Simulation summary

r2SCAN+D3(BJ) predicts that scheelite scandium orthovanadate has a cell volume per atom of 10.3 Å³ per atom. When ScVO4 (I41/amd) is measured, the volume is 11.79 Å³/atom (296 K, diffraction).
mBEEF gives PtRh2Cu3 (P3m1) (lattice parameters set to Ru3Rh2Pt values) a DOS near EF (about ±0.2 eV) of 0.878 states/eV per atom, a DOS spin polarization near EF of -16.24 % and a highest spin magnetic moment among all atomic sites of 0.528 μB.
PET-OMAD-S (machine-learned potential) gives ZnSe (Fm-3m) an energy relative to zinc blende of 257.6 meV atom⁻¹.
HSE06 predicts that Zn4HgTe5 (R3m) (external pressure of 2 GPa) has a wavenumber of the lowest-lying optical phonon at the Brillouin zone centre (negative if imaginary) of 21.74 cm⁻¹.
r2SCAN+rVV10 predicts that CaGeBr4 (C2/m) has an average Br-site bond length (3 nearest neighbors) of 2.852 angstrom.
LDA predicts that VB3 (R-3m) has a cell volume per atom of 8.1 Å³ per atom.
PET-OMAD-S (machine-learned potential) gives platinum monosilicide (PtSi) (P4/nmm) an elastic stiffness c44 of 88.61 GPa, a Poisson's ratio νH in the Hill approximation of 0.339, a polycrystalline P-wave velocity of 4.736 km s⁻¹, a polycrystalline transverse sound velocity of 2.335 km s⁻¹ and an elastic-constant Debye temperature TD of 320.8 K.
LC-ωPBE gives FeLuBa2O6 (Fm-3m) (remark: not the ground state) a magnetic moment of 0.30 μ_B/atom.
r²SCAN predicts that PtCuPd4Fe2 (Cmmm) (external pressure of 4 GPa) has a wavenumber of the lowest-lying optical phonon at the Brillouin zone centre (negative if imaginary) of 45.58 cm⁻¹.
PBEsol predicts that Rb3InP2 (Ibam) (on the lattice of K3InP2) (remark: without LO-TO splitting) has a highest optical phonon frequency at Γ of 283 cm⁻¹.
r²SCAN predicts that GaCu2BTeSe3 (P1) has a formation enthalpy of -0.29 eV per atom.
r²SCAN predicts that GaAl2Zr6C3 (C2/m) (-3% (001) biaxial strain) has an a-axis lattice constant of 5.580 angstrom, a lattice constant b of 9.663 angstrom, a c-axis length of 7.559 angstrom, a ρ of 5.943 g/cm³, a mean nearest-neighbor separation of 2.451 angstrom and a shortest center-to-vertex distance in the Zr coordination polyhedron of 2.266 angstrom.